When GeO$_8$Sn$_3$ (Immm, #71) is calculated with r2SCAN, the static dielectric constant κ is 12.5.
When BaCd$_2$MgPd$_2$ (P$\bar{3}$m1, #164) (on the lattice of BaMgPd2Zn2) is calculated with rSCAN, the calculated VBM–CBM gap is 0.00 eV.
We ran r2SCAN on C$_2$GaMo$_2$Ti (P6$_3$/mmc, #194) and found that its bulk resistivity at room temperature is 54.5 μΩ·cm.
When GePdTi (Pnma, #62) is calculated with PBEsol, the volume per atom is 15.2 Å³/atom. When GePdTi (P-62m) is measured, the volume is 15.52 Å³/atom (293 K, diffraction).
When Ag$_3$NbSe$_2$Te$_2$ (Cmm2, #35) is calculated with HSE06, the calculated minimum direct band gap is 2.237 eV.
When CaGaMg$_3$Sr (R3m, #160) is calculated with r2SCAN, the ρ$_{calc}$ is 2.757 g/cm³, the nearest-neighbor distance averaged over all atoms is 3.228 Å, the mean Ca–neighbor distance (16 nearest neighbors) is 3.633 Å and the mean Sr–neighbor distance (16 nearest neighbors) is 3.634 Å.
We ran r2SCAN on lead(II) telluride (PbTe) (P6$_3$/mmc, #194) (+2.4% biaxial strain in the (11-20) plane) and found that its length of lattice vector a is 4.599 Å, its length of lattice vector c is 8.119 Å, its ρ$_{calc}$ is 7.661 g/cm³, its nearest-neighbor distance averaged over all atoms is 3.312 Å, its shortest Pb–X distance (X in the first shell) is 3.312 Å and its longest Pb–neighbour distance in the first coordination sphere is 3.330 Å. Measurements on unstrained PbTe (Fm-3m) find a density of 8.16 g/cm³ (given as specific gravity).
We ran PBEsol+SOC on Ac$_2$Br$_2$SSe (P$\bar{4}$m2, #115) and found that its calculated VBM–CBM gap is 2.73 eV.
When SrHfO3 (R-3c) is calculated with MACE-MPA-0 (machine-learned potential), the formation energy from the elements is -3.55 eV per atom. Experimentally, SrHfO3 (Pnma) has a formation enthalpy of -426.26 kcal/mol, or -3.6969 eV/atom (298 K).
When Cs2HfBr6 (Fm-3m) (on the lattice of Cs2HfI6) is calculated with DD-r²SCANH, the calculated minimum direct band gap is 6.558 eV.
We ran r2SCAN on Rb2AuLiSe2 (C2/m) and found that its ρ$_{calc}$ is 4.228 g/cm³, its nearest-neighbor distance averaged over all atoms is 2.758 Å, its length of lattice vector a is 15.85 Å, its b-axis lattice constant is 5.076 Å, its length of lattice vector c is 5.203 Å and its angle between the a and c axes of the conventional cell is 90.52 °.
When AgAsLu$_2$Se$_2$ (I$\bar{4}$m2, #119) (on the lattice of AgIn2AsSe2) is calculated with LC-ωPBE, the calculated minimum direct band gap is 7.202 eV.
We ran PBEsol on Li2ZnI4 (Cmmm) and found that its transverse sound velocity v$_t$ of the polycrystalline aggregate is 1.574 km s⁻¹ and its Θ$_D$ (elastic) is 170.1 K.
When NbRuTiW (Pmmm, #47) is calculated with HSE06, the electronic DOS in a window of about ±0.2 eV centered on the Fermi energy is 0.462 states/eV per atom and the Fermi-surface average of v$_F$ is 5.772 10⁵ m/s.
When Nb2Mn (I4/mcm) is calculated with HSE06, the volume per atom is 17.1 Å³/atom.
When LaLu2Ga2 (I4/mmm) is calculated with PBEsol, the K$_0$ is 62 GPa.